DFT results

formula; symmetry; system; expt.; functional; remark; result
orthorhombic BaI2; Pnma; -; formation enthalpy -602 kJ/mol (298 K); r²SCAN+D3; -; formation enthalpy -2.1 eV per atom
pyrite-type OsSe2; -; -; volume 17.52 Å³/atom (diffraction); vdW-DF-cx; -; volume per atom 18 Å3/atom
Sb5O7I; P21/c; -; -; r²SCAN+rVV10; -; formation enthalpy -1.3 eV per atom
thenardite-type Ag2SO4; -; -; formation enthalpy -715 kJ/mol (orthorhombic, 298 K); B3LYP; -; formation enthalpy -1.0 eV per atom
niningerite (MgS); -; -; -; vdW-DF3-opt2; -; "polycrystalline shear modulus G 55.7 GPa; polycrystalline Young's modulus E 135 GPa; isotropic transverse contraction ratio 0.210; c11 151 GPa; c12 40.7 GPa; c13 40.7 GPa"
Bi6 Cu3 I1 S10; Pnma; geometry: r2SCAN; -; hybrid DFT (HSE06); -; calculated band-gap energy 1.4 eV
B2 RuAl; Pm-3m; -; -; DFT-LDA; -; "c33 359 GPa; c44 139 GPa; c66 139 GPa"
Ba3 O15 Sr2 Ti5; C2/m; -; Ba0.6Sr0.4TiO3 (alloy, Pm-3m): refractive index 2.2 (film, at 790 nm); revPBE+D3; of the electrons alone, at long wavelengths; "refractive index n 2.54; optical birefringence 0.00312"
FeGa3; P42/mnm; -; formation enthalpy -99.2 kJ/mol, or -0.257 eV/atom (powder, 298 K, direct synthesis calorimetry); PBE0; -; formation enthalpy 0.0 eV per atom
HoVO4; I41/amd; -; bulk modulus 143 GPa (powder, high-pressure X-ray diffraction in argon); HSEsol; -; compression modulus 154 GPa
scheelite-type SrMoO4; I41/a; -; refractive index 1.91 (at 589 nm); RPBE; of the electrons alone, at long wavelengths; "refractive index n 1.84; optical birefringence 0.00522"
Cl2 Nb1 S2; C2/m; -; a = 6.278, b = 11.091, c = 6.693 Å (crystal structure determination, on the paper's own axes); PBE0; it relaxed far from the starting structure; "a 6.320 angstrom; b lattice parameter 11.074 angstrom; c lattice constant 8.098 angstrom; crystallographic angle β 112.44 °"
tetragonal NaBH4; P42/nmc; -; -; r²SCAN0; -; calculated smallest valence-to-conduction band separation at the same k-point 8.71 eV
calcite CaCO3; R-3c; -; volume 12.25 Å³/atom (297 K, diffraction); hybrid DFT (HSE06); -; volume per atom 12 Å3/atom
Cs1 Hg1 Se3 Y1; Cmcm; cell and ions relaxed in r2SCAN+rVV10; band gap 2.54 eV (single crystal, (001) face, single-crystal optical absorption); DD-r²SCANH with spin-orbit coupling; -; calculated band-gap energy 2.8 eV
delafossite LaCuO2; R-3m; -; -; r²SCAN+rVV10; -; E_coh 6.02 eV per atom